DFT results

r2SCAN+rVV10 gives Cs2NiH6Kr (Fm-3m) (no spin) a bulk modulus B of 18 GPa.
DFT-r2SCAN predicts that CaSc₂ThO₆ (P2₁/m) has a computed electronic band gap of 4.5 eV.
DFT-r2SCAN gives BeH(NH₂) (I2₁2₁2₁) a net magnetic moment μ of 0.0 μ_B/atom.
DFT-r2SCAN predicts that Ba2SrMoO6 (P21/c) has a bulk modulus B of 112 GPa.
DFT-r2SCAN predicts that Ba2BeAs2 (Ibam) has a net magnetic moment μ of 0.0 μ_B/atom.
DFT-HSE06 predicts that BaSm₂CoO₅ (Immm) (remark: 4f levels left out) has a computed direct gap Eg^dir of 3.08 eV.
DFT-PBE gives LaPdSi3 (I4mm) an atomic volume of 19 Å³ per atom.
DFT-r2SCAN predicts that Cu₂MnF₆ (P2₁/c) has a max. atomic moment of 3.90 μB, a magnetization of 0.33 T, an absolute DOS spin polarization at EF of 100 % and a FM stabilisation energy against the most favourable competing order of -94 meV per magnetic atom.
DFT-r2SCAN predicts that Be₂(PO₄)F (P2₁) has a density ρ of 2.69 g/cc and an atomisation energy per atom of 5.70 eV/atom.
an optimally tuned hybrid (PBE-based) predicts that NaZnP (P4/nmm) has an optimally tuned short-range exact-exchange fraction of 21.6 % and a Wannier spread Ω of the orbital used for tuning of 3.87 Å².
an independent-particle absorption spectrum (r2SCAN, shifted to HSE06's gap) gives LiCaC₂N (Cm) (gap: HSE06, wavelength: 589, thickness: 500) a computed blueshift of the optical absorption onset from the electronic band gap of 0.30 eV, a spread in the absorption edge across light polarizations of 0.20 eV, a linear absorption coefficient at a wavelength of 589 nm of 0.00 per μm, a maximum theoretical power conversion efficiency (PCE) of a solar absorber layer 500 nm thick of 1.1 % and an Abbe number (νd) of 14.0.
DFT-r2SCAN gives Co₂IrPd₂ (Immm) a density ρ of 12.85 g/cc, a formation energy ΔEcp relative to the most competing phases of 74 meV per atom and an electronic DOS g(EF) of 0.84 per eV per atom.
DFT-PBE predicts that MnBi₂ (I4/mcm) has a max. atomic moment of 3.51 μB, a magnetization of 0.53 T, an absolute DOS spin polarization at EF of 14 % and a FM stabilisation energy against the most favourable competing order of 63 meV per magnetic atom.
HSE06, on r2SCAN's cells predicts that Na₄SrP₂ (R3̄m) has a derivative of the HSE06 energy gap with respect to ln V of -3.66 eV and a HSE06 bandgap pressure coefficient dE_g/dP of 112.7 meV per GPa.
DFT-PBE gives SrZn₂OS₂ (Pmn2₁) an atomic volume of 20 Å³ per atom.
DFT-r2SCAN predicts that Ti2Fe3Be (P63/mmc) has a max. atomic moment of 2.02 μB, a magnetization of 0.48 T and an absolute DOS spin polarization at EF of 18 %.
DFT-HSE06 gives SrHf₂O₄F₂ (Pbcn) a computed direct gap Eg^dir of 5.93 eV and a computed band gap including spin-orbit coupling of 5.85 eV.
DFT-r2SCAN predicts that NaCuFe₄O₈ (R3m) has a net magnetic moment μ of 0.9 μ_B/atom.
DFT-r2SCAN predicts that DyPt2Si (Pnma) (remark: 4f levels left out) has a computed electronic band gap of 0.0 eV.
DFT-HSE06 predicts that IrSbP (Pc) has a computed direct gap Eg^dir of 1.54 eV.
DFT-r2SCAN gives Ca₅IrZn₄ (P1̄) a ΔEf of -0.3 eV/atom.
r2SCAN+U predicts that Ni2Fe2O5 (C2/m) has a computed direct gap Eg^dir of 1.49 eV.
optB86b-vdW predicts that LiHoO₂ (I4₁/amd) has an atomic volume of 12 Å³ per atom.
DFT-r2SCAN gives cubic double perovskite Sr₂CrReO₆ a bulk modulus B of 188 GPa. Experiment gives it a bulk modulus of 170 GPa (powder, 295 K, energy-dispersive synchrotron XRD in a diamond anvil cell).
DFT-PBE gives KVO₃ (Pbcm) a computed electronic band gap of 3.0 eV. In experiments on it, the band gap is 3.1 eV (powder, 295 K, diffuse reflectance).
DFT-r2SCAN predicts that Ca2FeAlO5 (P1) has a density ρ of 3.79 g/cc and an atomisation energy per atom of 5.81 eV/atom. In experiments on Ca2FeAlO5 (Ima2), the density is 3.77 g/cm³ (printed as relative density).
DFT-r2SCAN predicts that ordered Nb₃Ga₀.₅Al₀.₅ (Pm3̄) has a net magnetic moment μ of 0.0 μ_B/atom.
r2SCAN+rVV10 gives Tl₅InTe₄ (P1̄) a ΔEf of -0.3 eV/atom.
DFT-HSE06 predicts that MgZnB₄C₄ (P2/m) has a computed electronic band gap of 1.7 eV.
r2SCAN+U+rVV10 predicts that MnSbF₈ (Cc) has an atomic volume of 17 Å³ per atom.
DFT-PBE predicts that Zn₂TiO₄ (Imma) has a bulk modulus B of 154 GPa. Measurements on Zn2TiO4 (alloy, Fd-3m) find a bulk modulus of 162 GPa (synchrotron XRD in a diamond-anvil cell).
DFT-r2SCAN gives ScF3 (P6/mmm) a net magnetic moment μ of 0.0 μ_B/atom.